r2SCAN run on tetragonal Ba4Zr3SnO12 in P4/mmm, No. 123, biaxially strained by -1% in the (001) plane (remark: without LO-TO splitting) finished: top optical phonon = 706 cm-1
PET-OMat-S (machine-learned potential) run on orthorhombic Ta3Hf4ZrSi8 in Pmm2, No. 25 (remark: without LO-TO splitting) finished: top optical phonon = 361 cm-1
SevenNet-l3i5 (machine-learned potential) run on rhombohedral Li2BiNbS6 in R-3, No. 148 (remark: without LO-TO splitting) finished: top optical phonon = 324 cm-1
PET-OMAD-S+D3(BJ) (machine-learned potential) run on CdI2-type magnesium diiodide, biaxially strained by +1.6% in the (0001) plane (remark: without LO-TO splitting) finished: top optical phonon = 258 cm-1
SevenNet-l3i5 (machine-learned potential) run on tetragonal ZnO (zinc monoxide) in P42/mnm, No. 136, ε = +2% along [001], all other strain components zero (remark: without LO-TO splitting) finished: top optical phonon = 521 cm-1; vs observed: unstrained ZnO (P63mc): highest zone-centre phonon 551.7 cm⁻¹ (single crystal, 10 K, inelastic neutron scattering)
PET-OMAD-S (machine-learned potential) run on cooperite (platinous sulfide), +3.6% shear, axes [110] and [001] (remark: without LO-TO splitting) finished: top optical phonon = 459 cm-1
PET-OMat-S (machine-learned potential) run on tetragonal Al3Sb in I4/mmm, No. 139 (remark: without LO-TO splitting) finished: top optical phonon = 209 cm-1
PBEsol run on In2Si2O7 in C2/m, at 3 GPa (remark: without LO-TO splitting) finished: top optical phonon = 1147 cm-1; vs observed: In2Si2O7 (C2/m) at ambient pressure: highest zone-centre phonon 1175 cm⁻¹ (infrared spectroscopy)